First-principles data

PET-OMat-S+D3(BJ) (machine-learned potential) run on AgHS in No. 39 (remark: doubtful: it relaxed to a cell whose proportions differ from the given one's by over 8%) finished: average volume per atom = 18 Å^3/atom
r2SCAN+rVV10 run on Zn2Pb2AsP2Sb in No. 5 finished: average volume per atom = 26 Å^3/atom
LDA run on Ta2V3Nb in No. 166 finished: average volume per atom = 15 Å^3/atom
MS1 run on CoZnSb in F-43m finished: average volume per atom = 16 Å^3/atom
PBEsol+U run on AlNbO4 (aluminum niobate) in No. 216 finished: average volume per atom = 24 Å^3/atom
PET-MAD-S 1.6 (machine-learned potential) run on ordered ZrSi0.75Ge0.25 in No. 6 finished: average volume per atom = 18 Å^3/atom
PBEsol run on ordered Ga0.5Al0.5N in No. 8, uniaxial strain ε = +1.5% along [100] finished: average volume per atom = 11 Å^3/atom
SCAN+rVV10 run on wurtzite manganese(II) oxide in No. 186 (remark: not the ground state) finished: average volume per atom = 13 Å^3/atom [experiment: volume = 13.26 Å³/atom (diffraction)]
r²SCAN run on chalcopyrite zinc tin arsenide, (001) plane strained biaxially by -0.5% finished: average volume per atom = 25 Å^3/atom [experiment: unstrained ZnSnAs2 (I-42d): volume = 25.04 Å³/atom (diffraction)]
r2SCAN+D4 run on NiAs-type magnesium selenide finished: average volume per atom = 20 Å^3/atom
PET-MAD-S 1.6 (machine-learned potential) run on CaYPt2 in No. 123 finished: average volume per atom = 21 Å^3/atom
HSE06 run on La2MgZnN in P4/mmm, at 1.5 GPa finished: average volume per atom = 22 Å^3/atom